Computed values

GGA-PBEsol gives Ga substituting for Al in MoSi2-type FeAl2 (I4/mmm) (1 in 18) a substitution energy of 0.36 eV.
GGA-PBEsol gives the (100) surface of CdZn4SSe4 (Imm2) (6.0 Å film) a mean distance to the nearest neighbour of 2.373 Å, a distance between the film's outermost nuclei of 4.349 Å and a shortest distance between two atoms of 2.249 Å.
DFT-LDA predicts that a sheet of SnCuO2 (P4mm) (3 layers) (remark: doubtful) has a density of states within about 0.2 eV of the Fermi level of 0.487 states/eV per atom.
HSE06@PBE gives the (001) surface of rock-salt ZnO (Fm-3m) (12.8 Å film) a computed smallest direct gap of 3.757 eV. Measurements on bulk ZnO (hexagonal, P63mc) find a band gap of 3.3 eV.
DFT-LDA predicts that the diamond cubic Si (111) surface (H-capped slab of thickness 15.7 Å) has a computed band gap of 0.84 eV. Experimentally, bulk Si (diamond cubic, Fd-3m) has a band gap of 1.12 eV (300 K, absorptance spectroscopy with Tauc analysis).
GGA-PBEsol predicts that the (010) surface of AgSe (C2/c) (8.2 Å film) (remark: doubtful: it includes the strain energy of another functional's geometry) has a surface energy of 0.66 J/m2.
MACE-MPA-0+D3(BJ) (machine-learned potential) gives the BeSnAs2 (11-20) surface (R3m) (8.0 Å slab) a surface energy of 0.80 J/m2.
GGA-PBE gives Cd3Hg3SeS2Te3 (Cm) an energy of formation of -0.38 eV/atom.
WC gives the ordered Ta0.5Nb0.5Bi (010) surface (Imm2) (3.9 Å slab) a work function of 4.67 eV.
GGA-PBEsol gives a v_{Pt}^{×} center in RhPtAl2 (P4/mmm) (biaxially strained by -2.25% in the (001) plane, cell of 32 atoms) a mean outward shift of the defect site's first shell of neighbours of -0.082 Å and a largest shift of a host atom of 0.082 Å.
rev-vdW-DF2 predicts that a Se_{N} center (next to 1 Si) in ZrGe3Si2N8 (R-3m) (substitution level 1/16) has a computed gap between filled and empty levels of 0.000 eV.
GGA-PBE predicts that the (100) surface of PdSeS (Pca21) (11.7 Å film) has an ionization energy of 5.08 eV.
PBE+D3(BJ) gives a sheet of WSeTe (P-3m1) (number of layers: 4) a mean distance to the nearest neighbour of 2.602 Å, a height between the outermost atoms of 23.30 Å and a mean spacing of the layers of 6.570 Å.
GGA-PBE gives a Ga_{i}^{×} center in GaAl2AsSb2 (P1) (24 atoms/cell) a largest shift of a host atom of 0.141 Å.
GGA-PBEsol predicts that the hexagonal CdSe (10-10) surface (18.7 Å slab) has an ionization energy of 5.67 eV. Measurements on CdSe (P63mc) find an ionisation energy of 6.6 eV (photoemission threshold).
GGA-PBE predicts that ordered Ga0.5Al0.5P (R3m) has a mean electronic relative permittivity of 9.341 and a long-wavelength refractive index (mean over directions) of 3.056.
GGA-PBEsol predicts that TaSiC2 (P3m1) has a density of states within about 0.4 eV of the Fermi level of 0.336 states/eV per atom.
vdW-DF-C09 predicts that the LaTaO4 (010) surface (P2/c) (11.3 Å slab) has a surface energy of 0.94 J/m2.
SevenNet-l3i5 (machine-learned potential) predicts that In4AlGaPAs5 (Cm) has a shear modulus (Hill average) of 25.95 GPa, a Young's modulus (Hill average) of 67.20 GPa, a highest zone-centre vibration of the computed cell of 374.5 cm⁻¹, an energy of mixing from In4Ga2PAs5 and In4Al2PAs5 in the Cm structure of -0.624 meV/atom, a Poisson's ratio (Hill average) of 0.295 and a Vickers hardness (empirical estimate) of 3.919 GPa.
RPBE predicts that a v_{Sn}^{×} center in Li5Sn2 (R-3m) (28 atoms/cell) has a density of states within about 0.4 eV of the Fermi level of 0.235 states/eV per atom.
revPBE predicts that Si-site vanadium in Ge2SiN4 (I-42d) (substitution level 1/4) has a net spin moment of the cell of 1 μB and a largest spin moment on one atom of 0.892 μB.
DFT-LDA gives rock-salt CaTe (Fm-3m) a shear modulus (Hill average) of 28.04 GPa, a Young's modulus (Hill average) of 69.75 GPa, an elastic constant C11 of 106.4 GPa, an elastic constant C12 of 14.80 GPa, an elastic constant C44 of 19.97 GPa and a Poisson's ratio (Hill average) of 0.244.
HSE gives the Sc4AlInN6 (010) surface (Cmmm) (20.2 Å slab) an electron affinity of 2.92 eV.
GGA-PBE gives GeScSbSe2Te2 (F222) a density of states within about 0.4 eV of the Fermi level of 0.246 states/eV per atom and an energy of mixing from GeSc2Se2Te2 and GeSb2Se2Te2 in the I-4m2 structure of -1.577 meV/atom.